Task: estimate the MS-B86bl result for PbSiAs2 (I-42d).
Answer: average volume per atom 25.3 A^3/atom

Task: estimate the HSE06 hybrid DFT result for VNb2W3 (P4/mmm).
Answer: average volume per atom 15.9 A^3/atom

Task: estimate the DFT (PBEsol) result for monoclinic La3GeSeS (C2, no. 5).
Answer: average volume per atom 27.2 A^3/atom

Q: What does PET-MAD-S 1.6 (machine-learned potential) give for trigonal MgHg2SSe2 (P3m1, no. 156)?
A: The average volume per atom is 27.4 A^3/atom.

Q: What does PET-OMat-S (machine-learned potential) give for Ca3PbS4 (P4/mmm)?
A: The average volume per atom is 24.4 A^3/atom.

Task: estimate the TPSS result for cubic InAu2 (Fd-3m, no. 227).
Answer: average volume per atom 20.3 A^3/atom

Q: What does r2SCAN meta-GGA give for orthorhombic Zn2Ni3CdMg2 (Immm, no. 71)?
A: The average volume per atom is 13.9 A^3/atom.

Q: What does DFT (PBEsol) give for cubic PbAuSb (F-43m, no. 216)?
A: The average volume per atom is 26.6 A^3/atom.

Task: estimate the LAK result for In4NP2As (P-4m2).
Answer: average volume per atom 24.4 A^3/atom

Q: What does r2SCANh give for β-dimagnesium silicide?
A: The average volume per atom is 21.0 A^3/atom.
In the lab, it shows a volume of 21.34 Å³/atom (diffraction).

Task: estimate the HSE12s result for orthorhombic ordered HgS0.75Te0.25 (Amm2, no. 38).
Answer: average volume per atom 28.1 A^3/atom

Task: estimate the DFT (PBEsol) result for Ga5N2As3 (I-4m2).
Answer: average volume per atom 17.4 A^3/atom

Q: What does rev-vdW-DF2 give for WRuIr2 (Amm2)?
A: The average volume per atom is 14.4 A^3/atom.

Q: What does DFT (PBEsol) give for AgCd2InS4 (I-42m) (at 3 GPa)?
A: The average volume per atom is 23.2 A^3/atom.

Task: estimate the r2SCAN meta-GGA result for hexagonal AgZnSr2P2 (P-6m2, no. 187).
Answer: average volume per atom 23.1 A^3/atom

Task: estimate the r2SCAN+SOC result for orthorhombic AuAgPd2Sc2 (Amm2, no. 38).
Answer: average volume per atom 17.5 A^3/atom